Simulation summary

When brownmillerite Ca₂Fe₂O₅ is calculated with r²SCAN, the C44 is 68.0 GPa and the C66 is 64.3 GPa. We ran r²SCAN on CaCu5-type LaNi₅ and found that its net magnetization is 0.30 μ_B/atom. When orthorhombic GeSe is calculated with revPBE (remark: it relaxed far from the starting structure), the E_f is -0.20 eV atom⁻¹. As measured, it has a formation enthalpy of -50.3 kJ/mol (298.15 K, fluorine combustion calorimetry). We ran LAK on fluorite-type CoSi2 (space group Fm-3m) and found that its lattice parameter a is 5.350 Å. Experimentally, it has a = 5.376 Å (fluorite type). When B2 TiNi (space group Pm-3m) is calculated with optB88-vdW, the E_f is -0.39 eV atom⁻¹. Measurements on it find a formation enthalpy of -0.347 eV/atom (B2). We ran vdW-DF-cx on USi₃ (space group Pm3̄m) and found that its spin magnetic moment of U is 0.00 μ_B. We ran G0W0 from HSE06 on monoclinic HfO₂ (space group P2₁/c) (using the r²SCAN-relaxed structure) and found that its theoretical minimum direct band gap is 6.67 eV. In the lab, it shows a smallest direct gap of 5.61 eV (monoclinic, powder, 300 K, diffuse reflectance). When α-VIr (space group Cmmm) is calculated with BLYP, the lattice parameter a is 5.887 Å, the cell length b is 6.853 Å and the c-axis length is 2.857 Å. As measured, it has a = 5.791, b = 6.756, c = 2.796 Å (diffraction, on the paper's own axes). When 211 MAX phase V₂AlC is calculated with RPBE, the C33 is 309 GPa, the C44 is 142 GPa and the C66 is 128 GPa. When fluorite EuF₂ is calculated with vdW-DF3-opt2, the average volume per atom is 16.2 A^3/atom. When it is measured, the volume is 16.23 Å³/atom (diffraction). We ran B3LYP on rock-salt CaSe (space group Fm-3m) and found that its G (polycrystalline average) is 33.2 GPa, its aggregate Young's modulus is 80.8 GPa, its Poisson's ratio of a randomly oriented polycrystal is 0.216, its C11 is 100 GPa, its C12 is 21.1 GPa and its C13 is 21.1 GPa. When A15 Zr₃Au is calculated with r²SCAN, the E_coh is 5.50 eV atom⁻¹.